Computed values

crystal & space group & case & measured & method & remark & result \\
\hline
SrGa2 & P6/mmm & - & - & DFT-PBEsol & - & average volume per atom 25.0 Å³/atom \\
lanthanum titanium indium carbide LaTi2InC & P4/mmm, tetragonal & fixed LaTi2AlC cell & - & PET-OMat-S (machine-learned potential) & - & wavenumber of the lowest-lying optical phonon at the Brillouin zone centre (negative if imaginary) -27.59 cm^-1 \\
Sc4SiSe3 & I4/mmm, tetragonal & - & - & DFT-r2SCAN & - & length of lattice vector a 5.449 Å; unit-cell parameter c 11.01 Å; calculated density 4.518 g/cc; mean nearest-neighbour distance 2.683 Å; minimum first-shell coordination distance d_min of Si 2.612 Å; distance from Si to its farthest first-shell neighbor 2.724 Å \\
Pt-Al-Sn compound Pt5AlSn & P4/mmm, tetragonal & - & - & optB88-vdW & - & E_f -0.45 eV per atom \\
LaYO4 & P1 & - & - & DFT-HSE06 & - & E_f -2.96 eV per atom \\
ordered Hg0.5Zn0.5S0.75Se0.25 & P3m1, trigonal & - & - & PET-OMat-S (machine-learned potential) & - & E_f -0.43 eV per atom \\
Rb2ZrCl4Br2 & I4/mmm, tetragonal & - & - & DFT-PBEsol & - & wavenumber of the lowest-lying optical phonon at the Brillouin zone centre (negative if imaginary) -28.59 cm^-1; average high-frequency dielectric constant 3.248; zero-frequency electronic refractive index (directional average) 1.802; linear birefringence (e-ray index minus o-ray index) 0.055 \\
praseodymium aluminum oxide PrAlO3 & R-3c, rhombohedral & - & volume = 10.78 Å³/atom (diffraction) & DFT-PBEsol & - & average volume per atom 10.5 Å³/atom \\
platinum nickel selenide PtNiSe4 & C2/m, monoclinic & fixed PtNiS4 cell & - & SCAN+rVV10 & - & density of states within about 0.2 eV of the Fermi energy 0.399 states/eV per atom \\
scandium gallium indium sulfide ScGaIn2S6 & Pm, monoclinic & - & - & DFT-r2SCAN & - & average volume per atom 24.6 Å³/atom \\
zirconium tin sulfide ZrSnS4 & I-4, tetragonal & - & - & PET-OMat-S (machine-learned potential) & - & average volume per atom 31.7 Å³/atom \\
Nb-Pt compound NbPt2 & Immm, orthorhombic & +2% axial strain in the [010] direction & - & DFT-PBEsol & without LO-TO splitting & highest optical phonon frequency at Γ 193 cm^-1 \\
CuAuIn & Imma & - & - & OFR2 & - & density of states within about 0.2 eV of the Fermi energy 0.268 states/eV per atom \\
sodium calcium magnesium arsenide Na2CaMgAs2 & P-4m2, tetragonal & - & - & DFT-PBEsol & - & G_VRH 12.94 GPa; Hill-averaged Young's modulus 33.82 GPa; single-crystal elastic constant C11 58.18 GPa; single-crystal elastic constant C12 7.27 GPa; single-crystal elastic constant C13 18.99 GPa \\
silver iridium sulfide AgIrS2 & P-3m1, trigonal & - & - & PET-OMAD-S (machine-learned potential) & - & single-crystal elastic constant C11 176.3 GPa; single-crystal elastic constant C12 91.40 GPa; single-crystal elastic constant C13 78.61 GPa; single-crystal elastic constant C33 138.6 GPa; single-crystal elastic constant C44 -0.55 GPa \\
NiSbO2 & C2221 & +1% uniaxial strain along [100] & - & MACE-MPA-0 (machine-learned potential) & doubtful: it relaxed to a cell whose proportions differ from the given one's by over 8%; without LO-TO splitting & highest optical phonon frequency at Γ 518 cm^-1 \\